Rb2CuTaS4 (Fddd): theory against experiment

### Volume
| source | value | notes |
|---|---|---|
| PBEsol | 27.43 Å³/atom | calculated |
| r²SCAN+rVV10 | 27.47 Å³/atom | calculated |
| r²SCAN | 28.57 Å³/atom | calculated |
| HSE06 | 29.22 Å³/atom | calculated |
| HSEsol | 27.88 Å³/atom | calculated |
| PBE | 29.77 Å³/atom | calculated |
| MACE-MPA-0 (machine-learned potential) | 29.76 Å³/atom | calculated |
| experiment | 28.19 Å³/atom | diffraction |